Calculated properties

We ran HSE06@PBE on WMo3SeTe7 (P3m1) (+3% uniaxial strain along [11-20]) and found that its computed band gap is 0.8 eV.
When ZnSiPAs (No. 160) ((0001) plane strained biaxially by -3%) is calculated with GGA-PBEsol, the Fermi-level density of states is 0.324 states/eV per atom and the Fermi-surface average of v_F is 4.936 10⁵ m/s.
We ran PET-OMat-S (machine-learned potential) on Y2Pd8GaAl (No. 65) and found that its heat of formation is -0.8 eV per atom.
When a nanosheet of TlGaSe2 is calculated with LDA (remark: doubtful), the ionization potential (IP) is 5.1 eV.
We ran GLLB-SC on 1T-HfS2 (uniaxial strain ∥ [1-100]: +2%) and found that its effective mass of electrons is 0.62 m_e.
When La2CoO4 (No. 139) ((001) plane strained biaxially by +2%) is calculated with LAK, the electronic density of states near the Fermi level (within about 0.2 eV) is 0.097 states/eV per atom, the spin polarisation in the vicinity of the Fermi level is -27.55 % and the largest local magnetic moment (spin contribution) is 2.400 Bohr magnetons. Experimentally, unstrained La2CoO4 (Cmce) has an ordered moment of 2.9 μB (for Co).
We ran PBE+rVV10L on ilmenite-type MgSnO3 and found that its computed band gap is 2.6 eV. In the lab, MgSnO3 (phase not stated) shows an optical gap of 3.38 eV (film, direct allowed, spray-deposited from 1:1 Mg:Sn solution, annealed at 500 C, Tauc plot).
We ran GGA-PBEsol on selenospinel CuRh2Se4 and found that its average volume per atom is 19 Å^3/atom.
We ran MACE-MPA-0 (machine-learned potential) on RhPd (No. 123) (uniaxial strain ∥ [110]: -3.6%) and found that its average volume per atom is 15 Å^3/atom.
When AlGaP2 (No. 156) is calculated with GGA-PBEsol, the average volume per atom is 20 Å^3/atom.
When Ti2NiCN2 (No. 156) is calculated with GGA-PBE, the electronic density of states near the Fermi level (within about 0.2 eV) is 0.506 states/eV per atom.
We ran r²SCAN on a sheet of Hf2Te3S3 (+1% biaxial strain in its plane) (remark: doubtful) and found that its E_vac − E_CBM is 4.5 eV.
When GaAlS3 (No. 8) is calculated with LDA, the reciprocal of the direction-averaged inverse hole effective mass is 0.944 m_e.
We ran GGA-PBE on HgZnSTe (No. 25) ((001)-plane biaxial strain: +1.6%, cell clamped out of plane) and found that its energy relative to the unstrained structure is 4.069 meV atom⁻¹ and its average in-plane stress (tensile positive) is 1.492 GPa.
We ran GGA-PBEsol on TiCo2Al (P4/mmm) (-1.6% uniaxial strain along [001]) and found that its mean lateral strain ε_lat is 0.469 %.
When NaCl-type BaO is calculated with PET-MAD-S 1.6+D3(BJ) (machine-learned potential) (remark: without LO-TO splitting), the top zone-centre optical mode is 125 cm-1. In the lab, it shows a highest zone-centre phonon of 146 cm⁻¹ (infrared TO mode).
We ran SCAN on TiPt6Si6 (P6/mmm) (at 10 GPa) (remark: doubtful) and found that its electronic density of states near the Fermi level (within about 0.4 eV) is 0.461 states/eV per atom.
We ran LDA on GaP (+3% shear deformation between [110] and [001]) (remark: doubtful) and found that its effective mass of electrons is 0.19 m_e. Measurements on GaP (F-43m) find an electron mass of 0.25 m_e (n-type, cyclotron mass, B along [100], pulsed-field cyclotron resonance).
When PtCu6Al (No. 166) is calculated with GGA-PBE, the electronic density of states near the Fermi level (within about 0.2 eV) is 0.347 states/eV per atom.
We ran LDA on γ-P3N5 ((001) plane strained biaxially by -1.2%) and found that its average volume per atom is 9 Å^3/atom. Experimentally, unstrained P3N5 (Imm2) has a volume of 9.25 Å³/atom (diffraction).
When BaSnO3 (No. 155) is calculated with GGA-PBE (remark: doubtful), the reciprocal of the direction-averaged inverse hole effective mass is 2.581 m_e.
We ran r²SCAN on Ge3C (P-4m2) and found that its heat of formation is 0.5 eV per atom.
We ran HSE06@PBE on Ba2BiSbO6 (Fm-3m) (+1.2% biaxial strain in the (001) plane) and found that its computed band gap is 2.6 eV.
When paraelectric LiNbO3 (No. 167) is calculated with LDA, the average volume per atom is 10 Å^3/atom. In experiments on LiNbO3 (R-3c), the volume is 10.29 Å³/atom (diffraction).
We ran r²SCAN on VSnS4 (C2/m) and found that its total magnetic moment per atom is 0.2 μB per atom.
When Hf3ZrO8 (No. 25) ((010) plane strained biaxially by +3%) is calculated with GGA-PBEsol, the average volume per atom is 11 Å^3/atom.
When MgScGaO4 (No. 160) is calculated with MACE-MPA-0+D3(BJ) (machine-learned potential), the frequency of the lowest Γ-point optical mode (negative values denote imaginary frequencies) is 115.2 cm-1.
When Ga2AlAs3 (No. 119) is calculated with GGA-PBE (remark: doubtful), the static ε_r is 16.
We ran GGA-PBE on a sheet of SnS (remark: doubtful) and found that its ionization potential (IP) is 6.7 eV.
When GaAlO3 (No. 8) (uniaxial strain ∥ [010]: +2%) is calculated with GGA-PBE, the computed direct gap E_g,dir is 2.975 eV. Measurements on GaAlO3 (alloy, R-3c) find a band gap of 6.45 eV (film, XPS energy-loss onset).
When TiPt2NiSi4 (Pm) (+2.4% biaxial strain in the (010) plane) is calculated with PET-OMat-S (machine-learned potential), the energy relative to the unstrained structure is 6.295 meV atom⁻¹ and the average in-plane stress (tensile positive) is 2.888 GPa.
When CuInO2 (I4mm) (at 8 GPa) is calculated with rVV10+SOC, the electronic density of states near the Fermi level (within about 0.2 eV) is 0.237 states/eV per atom and the Fermi-surface average of v_F is 5.246 10⁵ m/s.